Task: estimate the r2SCANh result for La3CoO7 in Cmcm, #63.
Answer: max. atomic moment 1.62 Bohr magnetons, saturation magnetisation μ_0M_s 0.15 T and magnetic energy difference ΔE = E_other − EFM (lowest-energy other order) 1 meV per magnetic atom

Task: estimate the r2SCAN result for gadolinium scandate in Ibca, #73.
Answer: max. atomic moment 6.83 Bohr magnetons, saturation magnetisation μ_0M_s 0.00 T and magnetic energy difference ΔE = E_other − EFM (lowest-energy other order) -3 meV per magnetic atom

Q: What does r2SCAN give for Fe3Pt4Al in Pmmm, #47?
A: The max. atomic moment is 3.29 Bohr magnetons, the saturation magnetisation μ_0M_s is 1.11 T, the modulus of the electron spin polarization P(EF) is 57 % and the magnetic energy difference ΔE = E_other − EFM (lowest-energy other order) is 21 meV per magnetic atom.

Task: estimate the r2SCAN+U result for K4Fe4(PO4)5 in Cc, #9.
Answer: max. atomic moment 3.95 Bohr magnetons, saturation magnetisation μ_0M_s 0.00 T and magnetic energy difference ΔE = E_other − EFM (lowest-energy other order) -13 meV per magnetic atom

Q: What does r2SCAN+U+rVV10 give for post-perovskite ferric oxide?
A: The max. atomic moment is 3.92 Bohr magnetons, the saturation magnetisation μ_0M_s is 0.00 T and the magnetic energy difference ΔE = E_other − EFM (lowest-energy other order) is -178 meV per magnetic atom.
Experimentally, Fe2O3 (maghemite (γ)) has a saturation magnetisation of 0.511 T (297 K). Experimentally, Fe2O3 (α, corundum, R-3c) has an ordered moment of 5 μB (for Fe).

Q: What does r2SCAN give for Sc4CoAs in P4/mcc?
A: The max. atomic moment is 1.04 Bohr magnetons, the saturation magnetisation μ_0M_s is 0.00 T and the modulus of the electron spin polarization P(EF) is 0.00 %.

Task: estimate the r2SCAN+rVV10 result for HoFeI in R-3m, #166 (remark: 4f moments left out; the magnetic order is undecided).
Answer: max. atomic moment 1.77 Bohr magnetons, saturation magnetisation μ_0M_s 0.17 T, modulus of the electron spin polarization P(EF) 65 % and magnetic energy difference ΔE = E_other − EFM (lowest-energy other order) 0.0 meV per magnetic atom

Task: estimate the r2SCAN+rVV10 result for ordered Sc4.5In1.5N in P4/mmm, #123.
Answer: max. atomic moment 0.54 Bohr magnetons, saturation magnetisation μ_0M_s 0.00 T, modulus of the electron spin polarization P(EF) 0.00 % and magnetic energy difference ΔE = E_other − EFM (lowest-energy other order) -10 meV per magnetic atom

Q: What does r2SCAN give for CrNiRh2 in P4/mmm, #123?
A: The max. atomic moment is 2.67 Bohr magnetons, the saturation magnetisation μ_0M_s is 0.17 T, the modulus of the electron spin polarization P(EF) is 55 % and the magnetic energy difference ΔE = E_other − EFM (lowest-energy other order) is 28 meV per magnetic atom.

Q: What does r2SCAN give for CePd5As in P4/mmm, #123?
A: The max. atomic moment is 0.56 Bohr magnetons, the saturation magnetisation μ_0M_s is 0.00 T, the modulus of the electron spin polarization P(EF) is 0.00 % and the magnetic energy difference ΔE = E_other − EFM (lowest-energy other order) is -6 meV per magnetic atom.

Q: What does HSE06 give for CaMn16Cr7O32 in P1, #1 (remark: the magnetic order is undecided)?
A: The max. atomic moment is 4.07 Bohr magnetons, the saturation magnetisation μ_0M_s is 0.08 T and the magnetic energy difference ΔE = E_other − EFM (lowest-energy other order) is -39 meV per magnetic atom.

Q: What does r2SCAN give for Ti7Rh in Immm, #71?
A: The max. atomic moment is 0.29 Bohr magnetons, the saturation magnetisation μ_0M_s is 0.00 T, the modulus of the electron spin polarization P(EF) is 0.00 % and the magnetic energy difference ΔE = E_other − EFM (lowest-energy other order) is -5 meV per magnetic atom.

Task: estimate the r2SCAN result for Sc4C2As in Cmcm, #63 (remark: the magnetic order is undecided).
Answer: max. atomic moment 0.17 Bohr magnetons, saturation magnetisation μ_0M_s 0.00 T, modulus of the electron spin polarization P(EF) 0.00 % and magnetic energy difference ΔE = E_other − EFM (lowest-energy other order) -3 meV per magnetic atom

Q: What does r2SCAN give for Sc5MgGa3 in P63/mcm (remark: the magnetic order is undecided)?
A: The max. atomic moment is 0.28 Bohr magnetons, the saturation magnetisation μ_0M_s is 0.09 T, the modulus of the electron spin polarization P(EF) is 66 % and the magnetic energy difference ΔE = E_other − EFM (lowest-energy other order) is -1 meV per magnetic atom.

Q: What does r2SCAN give for FeIr4 in I4/m?
A: The max. atomic moment is 3.19 Bohr magnetons, the saturation magnetisation μ_0M_s is 0.00 T, the modulus of the electron spin polarization P(EF) is 0.00 % and the magnetic energy difference ΔE = E_other − EFM (lowest-energy other order) is -24 meV per magnetic atom.

Task: estimate the r2SCAN result for LiCa4Ga in F-43m, #216.
Answer: max. atomic moment 0.10 Bohr magnetons, saturation magnetisation μ_0M_s 0.01 T and modulus of the electron spin polarization P(EF) 10 %

Task: estimate the r2SCAN result for Nd2Fe4Co13 in R3m (remark: 4f moments left out).
Answer: max. atomic moment 3.00 Bohr magnetons, saturation magnetisation μ_0M_s 1.50 T, modulus of the electron spin polarization P(EF) 64 % and magnetic energy difference ΔE = E_other − EFM (lowest-energy other order) 83 meV per magnetic atom

Q: What does r2SCAN+rVV10 give for Y5Ir2Te2 in Cmce, #64 (remark: the magnetic order is undecided)?
A: The max. atomic moment is 0.07 Bohr magnetons, the saturation magnetisation μ_0M_s is 0.05 T and the modulus of the electron spin polarization P(EF) is 16 %.

Q: What does r2SCAN give for V6PdGe in Pm-3?
A: The max. atomic moment is 0.85 Bohr magnetons, the saturation magnetisation μ_0M_s is 0.00 T, the modulus of the electron spin polarization P(EF) is 0.00 % and the magnetic energy difference ΔE = E_other − EFM (lowest-energy other order) is -5 meV per magnetic atom.

Q: What does r2SCAN+U+rVV10 give for LiMnO(AsO4) in P-1?
A: The max. atomic moment is 2.46 Bohr magnetons, the saturation magnetisation μ_0M_s is 0.00 T and the magnetic energy difference ΔE = E_other − EFM (lowest-energy other order) is -18 meV per magnetic atom.

Task: estimate the r2SCAN result for Bi16FeSn15O56 in P-1, #2.
Answer: max. atomic moment 1.71 Bohr magnetons and saturation magnetisation μ_0M_s 0.02 T

Task: estimate the r2SCAN+U result for Cu20CrO12(AsO4)7 in P1, #1 (remark: the magnetic order is undecided).
Answer: max. atomic moment 0.71 Bohr magnetons, saturation magnetisation μ_0M_s 0.04 T and magnetic energy difference ΔE = E_other − EFM (lowest-energy other order) -20 meV per magnetic atom

Task: estimate the r2SCAN result for FeCo5Al4 in P4/mmm, #123.
Answer: max. atomic moment 3.04 Bohr magnetons, saturation magnetisation μ_0M_s 0.58 T, modulus of the electron spin polarization P(EF) 51 % and magnetic energy difference ΔE = E_other − EFM (lowest-energy other order) 7 meV per magnetic atom

Q: What does r2SCAN give for MnNi3Ga in C2/m, #12?
A: The max. atomic moment is 3.55 Bohr magnetons, the saturation magnetisation μ_0M_s is 0.99 T, the modulus of the electron spin polarization P(EF) is 23 % and the magnetic energy difference ΔE = E_other − EFM (lowest-energy other order) is 22 meV per magnetic atom.

Task: estimate the r2SCAN result for MgIn7Si4F24 in P-43m, #215.
Answer: max. atomic moment 0.44 Bohr magnetons, saturation magnetisation μ_0M_s 0.00 T and magnetic energy difference ΔE = E_other − EFM (lowest-energy other order) -3 meV per magnetic atom

Task: estimate the r2SCAN result for ordered Fe7Ga0.5Al0.5 in Cmmm, #65.
Answer: max. atomic moment 2.85 Bohr magnetons, saturation magnetisation μ_0M_s 2.20 T, modulus of the electron spin polarization P(EF) 38 % and magnetic energy difference ΔE = E_other − EFM (lowest-energy other order) 53 meV per magnetic atom

Task: estimate the r2SCAN result for LaMn2Ge2 in I4/mmm, #139.
Answer: max. atomic moment 3.72 Bohr magnetons, saturation magnetisation μ_0M_s 0.00 T, modulus of the electron spin polarization P(EF) 0.00 % and magnetic energy difference ΔE = E_other − EFM (lowest-energy other order) -111 meV per magnetic atom
As measured, it has an ordered moment of 3.13 μB (ThCr2Si2-type tetragonal, for Mn, 28 K, powder neutron diffraction) and a saturation moment per atom of 0.6 μB (ThCr2Si2 type, powder, 4.2 K, at 20 kOe, Faraday method).

Q: What does r2SCAN give for Sc3S4 in P63/m, #176 (remark: the magnetic order is undecided)?
A: The max. atomic moment is 0.06 Bohr magnetons, the saturation magnetisation μ_0M_s is 0.02 T, the modulus of the electron spin polarization P(EF) is 49 % and the magnetic energy difference ΔE = E_other − EFM (lowest-energy other order) is 1 meV per magnetic atom.

Task: estimate the r2SCAN result for Zr15VO32 in P1, #1 (remark: the magnetic order is undecided).
Answer: max. atomic moment 0.80 Bohr magnetons, saturation magnetisation μ_0M_s 0.02 T and magnetic energy difference ΔE = E_other − EFM (lowest-energy other order) 0.0 meV per magnetic atom

Q: What does r2SCAN+rVV10 give for LiLaSb in P-6m2, #187?
A: The max. atomic moment is 0.31 Bohr magnetons, the saturation magnetisation μ_0M_s is 0.13 T, the modulus of the electron spin polarization P(EF) is 37 % and the magnetic energy difference ΔE = E_other − EFM (lowest-energy other order) is 7 meV per magnetic atom.

Q: What does r2SCAN give for Zn2Al3CrO8 in R-3m, #166 (remark: the magnetic order is undecided)?
A: The max. atomic moment is 2.43 Bohr magnetons, the saturation magnetisation μ_0M_s is 0.26 T and the magnetic energy difference ΔE = E_other − EFM (lowest-energy other order) is -2 meV per magnetic atom.

Task: estimate the r2SCAN result for CoAl7Ru8O32 in P-1.
Answer: max. atomic moment 1.40 Bohr magnetons and saturation magnetisation μ_0M_s 0.00 T